{"formula": "orthorhombic sodium orthoborate (Na3BO3)", "sg": "Cmc21", "xc": "QSGW", "smallest direct gap from quasiparticle self-consistent GW [eV]": 8.98}
{"formula": "rhombohedral cesium germanium iodide", "xc": "QSGW", "smallest direct gap from quasiparticle self-consistent GW [eV]": 1.71, "expt.": "band gap = 1.63 eV"}